Simulation summary

Task: estimate the DFT (LDA) result for Ga3TeSe2 (Cm).
Answer: theoretical min. direct gap 0.361 eV

Q: What does hybrid DFT (HSE06) give for VTiW2O8 (Immm) ((001) biaxial strain, ε = +1.2%) (remark: not the ground state)?
A: The largest on-site spin moment is 1.530 Bohr magnetons.

Task: estimate the DFT (r2SCAN) result for InCo2As (P2_1) (remark: doubtful: it includes the strain energy of another functional's geometry).
Answer: enthalpy of formation 0.13 eV atom⁻¹

Q: What does DFT (r2SCAN) give for fcc Pd?
A: The D(E) averaged from about 0.2 eV below to about 0.2 eV above E_F is 2.064 states/eV per atom, the ⟨v_F⟩ is 2.891 10⁵ m/s, the G_VRH is 42.14 GPa, the Hill-averaged Young's modulus is 117.5 GPa, the elastic tensor component C11 is 216.4 GPa and the elastic tensor component C12 is 170.5 GPa.
Measurements on it find a shear modulus of 44 GPa (ultrasonic pulse-echo overlap), a Young's modulus of 117 GPa (cold worked), a C11 of 226.1 GPa (single crystal, 300 K) and a C12 of 176 GPa (cubic, single crystal).